Simulation summary

r²SCAN gives InY3S6 in R3 a theoretical energy band gap of 2.31 eV.
N12 gives Heusler GaMnCo2 in Fm-3m (+1% biaxial strain in the (111) plane) a total magnetic moment per atom of 1.02 μB per atom. Experimentally, unstrained GaMnCo2 (Fm-3m) has a saturation moment per atom of 1.018 μB (single crystal, 5 K, SQUID magnetometry).
r2SCANh predicts that InNaCs2I4 in P2/m (+3% biaxial strain in the (001) plane) has a theoretical energy band gap of 3.49 eV.
vdW-DF2 gives RuTi3CN3 in P4mm an enthalpy of formation of -0.97 eV atom⁻¹.
r²SCAN predicts that GaNb in Cmcm (-1% biaxial strain in the (010) plane) (remark: doubtful: the average over energy may be far from the value at the Fermi level itself, and can even change the other way) has a density of states N(E) averaged over approximately EF ± 0.2 eV of 0.242 states/eV per atom.
r2SCAN+rVV10 gives MgFeF6 in R-3 (+0.8% biaxial strain in the (0001) plane) a density of states N(E) averaged over approximately EF ± 0.2 eV of 0.631 states/eV per atom, a DOS spin polarization near EF of 100 %, a largest atomic spin magnetic moment of 3.388 μB, a strain energy of 0.116 meV/atom and a direction-averaged in-plane stress σip (positive for tension) of 0.311 GPa.
PET-OMat-S (machine-learned potential) gives Al3Ni5 in Cmmm (+2% biaxial strain in the (100) plane) (remark: without LO-TO splitting) a maximum zone-center phonon frequency (no LO-TO splitting) of 391 1/cm.
r²SCAN predicts that AlSc5YN7 in R3m (-3% uniaxial strain along [1-100]) has an a of 3.120 Å, a unit-cell parameter c of 54.73 Å, a mass per unit volume of 4.648 g/cc, an avg. NN distance rNN of 2.185 Å, a smallest first-neighbour distance of aluminum of 2.061 Å and a longest center-to-vertex distance in the Al coordination polyhedron of 2.179 Å.